crystal & symmetry & case & functional & remark & mean atomic volume [Å³/atom] & expt. \\
\hline
trigonal Ti2VCN2 & P-3m1 & - & PBE & doubtful & 9.5 & - \\
Sb2Te3 & R-3m & at 3 GPa & CHGNet 0.3.0+D3(BJ) (machine-learned potential) & - & 29.6 & Sb2Te3 (R-3m) at ambient pressure: volume 31.97 Å³/atom (302 K, diffraction) \\
monoclinic Ge2Si5C5 & Cm & at 12 GPa & SevenNet-0 (machine-learned potential) & doubtful: it relaxed to a cell whose proportions differ from the given one's by over 8% & 12.5 & - \\
orthorhombic ZrWSi2 & Pmmm & at 3 GPa & PBEsol & - & 15.5 & - \\